Simulation summary

## wolframite-type manganese(II) tungstate, geometry optimized at the r²SCAN+U level
G₀W₀@r2SCAN results
calculated band gap: 3.2 eV

## Pb4V2O4(Se2O5)(SeO3)4 in #43
r2SCANh results
calculated band gap: 3.4 eV

## rutile titania in #136, with r2SCAN cell and atomic positions
LAK results
calculated band gap: 2.3 eV
lab value: band gap 3.0 eV (rutile, bulk)

## zircon-type lutetium orthovanadate
RPBE results
calculated band gap: 2.9 eV
lab value: optical gap 3.76 eV (at an unstated temperature, by optical absorption, on a single crystal)

## Bi7O5F11 in #5
PBE0 results
remark: it relaxed far from the starting structure
calculated band gap: 6.1 eV
lab value: band gap 4.05 eV (UV-vis diffuse reflectance)

## orthorhombic Ba2SiO4 in Pnma, on the r2SCAN structure
HSE06 results
calculated band gap: 6.4 eV

## 1T-ZrS2 in P-3m1
rVV10 results
calculated band gap: 0.8 eV
lab value: band gap 1.68 eV (n-type)

## karrooite (MgTi2O5) in Cmcm
r2SCAN0 results
calculated band gap: 5.7 eV
lab value: band gap 3.6 eV (298 K)

## LiCu3TiS4 in P-43m
HSE06 results
calculated band gap: 2.6 eV
lab value: band gap 2.23 eV (powder, diffuse reflectance)

## CaI2 in P-3m1
PBE0 results
calculated band gap: 5.7 eV
lab value: band gap 6.0 eV

## marcasite-type iron diselenide
r2SCANh results
calculated band gap: 1.7 eV
lab value: band gap 0.9 eV

## barium tin sulfide (BaSn2S5) in #56
B3LYP results
calculated band gap: 2.7 eV
lab value: BaSn2S5 (orthorhombic): band gap 2.35 eV (single crystal, approximate value)